First-principles data

According to DFT (PBEsol), A15 Nb3Si [Pm-3n] (+1% biaxial strain in the (001) plane) has a volume of 16.4 Å³ per atom. In the lab, unstrained Nb3Si (Pm-3m) shows a volume of 18.79 Å³/atom (diffraction).
According to DFT (r2SCAN), monoclinic Mg2CdTeSe2 [No. 4] has a volume of 29.4 Å³ per atom.
According to DFT (PBEsol), orthorhombic Cu2ZnSiS2Se2 [No. 42] (at 6 GPa) has a volume of 17.9 Å³ per atom.
At the DFT (PBEsol) level, rhombohedral Ge4SSeTe2 [No. 160] (at 6 GPa) shows a volume of 21.1 Å³ per atom.
At the DFT (r2SCAN) level, orthorhombic IrPb [No. 63] shows a volume of 21.0 Å³ per atom. Measurements on IrPb (P63/mmc) find a volume of 19.21 Å³/atom (diffraction).
At the DFT (PBEsol) level, Ca2GaSi [Amm2] shows a volume of 24.3 Å³ per atom.
At the SCAN+rVV10 level, trigonal GaAl2Sb3 [No. 156] (at 2 GPa) shows a volume of 28.0 Å³ per atom.
According to DFT (r2SCAN), trigonal Zn8SeTe7 [No. 156] has a volume of 27.8 Å³ per atom.
At the PET-OMAD-S (machine-learned potential) level, trigonal La3Zr2N4 [No. 164] shows a volume of 17.1 Å³ per atom.
At the SCAN+rVV10 level, tetragonal CsRbCa2Sb2 [No. 99] shows a volume of 41.8 Å³ per atom.
According to OFR2, rhombohedral CsLuS2 [No. 166] has a volume of 26.9 Å³ per atom.
At the HISS+SOC level, orthorhombic Au3Cu5 [No. 65] (-2.4% biaxial strain in the (001) plane) shows a volume of 13.8 Å³ per atom.
At the DFT (LDA) level, tetragonal ZnMoO4 [No. 88] shows a volume of 10.5 Å³ per atom. When ZnMoO4 (P-1) is measured, the volume is 14.27 Å³/atom (diffraction).
According to DFT (PBEsol), PbCdSn2Se4 [Pmmm] has a volume of 25.8 Å³ per atom.
According to PET-OMAD-S (machine-learned potential), monoclinic SrGeNb2O8 [No. 12] (-1% biaxial strain in the (001) plane) has a volume of 14.8 Å³ per atom.
According to optPBE-vdW, 211 MAX phase V2AlC (-0.5% biaxial strain in the (10-10) plane) has a volume of 12.0 Å³ per atom.
According to AM05, 2H-SiC has a volume of 10.3 Å³ per atom. When it is measured, the volume is 10.34 Å³/atom (diffraction).
At the MS0 level, InAl3PSb3 [R3m] shows a volume of 28.7 Å³ per atom.
At the DFT (r2SCAN) level, hexagonal LaPt2Al3 [No. 191] shows a volume of 18.6 Å³ per atom.
At the rVV10 level, trigonal TaMoSSe3 [No. 156] shows a volume of 21.4 Å³ per atom.
According to hybrid DFT (HSE06), tetragonal W5Mo4 [No. 139] (-1% biaxial strain in the (100) plane) has a volume of 15.4 Å³ per atom.
At the vdW-DF-cx level, 1T-TiS2 [No. 164] shows a volume of 18.3 Å³ per atom. In experiments on it, the volume is 18.96 Å³/atom (diffraction).
According to r2SCAN+D4, RaCaBr4 [C2/m] has a volume of 35.1 Å³ per atom.
At the r2SCAN+D3(BJ) level, rhombohedral SiSbTe3 [No. 148] shows a volume of 32.4 Å³ per atom.
According to PET-OMAD-S (machine-learned potential), hexagonal BeZn2STe2 [No. 186] (-1.5% biaxial strain in the (11-20) plane) has a volume of 22.6 Å³ per atom.
According to DFT (PBEsol), rhombohedral TaNb3V6Al2 [No. 160] has a volume of 14.8 Å³ per atom.
At the MS-B86bl level, Ti2As [I4/mmm] shows a volume of 16.0 Å³ per atom.
At the vdW-DF3-opt2 level, rhombohedral BaTiO3 [R3m] (+0.5% uniaxial strain along [11-20]) shows a volume of 13.0 Å³ per atom. Measurements on unstrained BaTiO3 (R3m) find a volume of 12.84 Å³/atom (diffraction).
According to PET-MAD-S 1.6 (machine-learned potential), tetragonal LaGa2Al2 [No. 139] has a volume of 20.0 Å³ per atom.
According to GFN1-xTB (tight binding), monoclinic AgBrCl [No. 11] (-1% uniaxial strain along [010]) (remark: doubtful: it relaxed to a cell whose proportions differ from the given one's by over 8%) has a volume of 25.5 Å³ per atom.
At the DFT (r2SCAN) level, ZnYScAl [F-43m] shows a volume of 21.0 Å³ per atom.
At the hybrid DFT (HSE06) level, tetragonal Li3ReO4 [No. 121] (at 10 GPa) shows a volume of 9.5 Å³ per atom.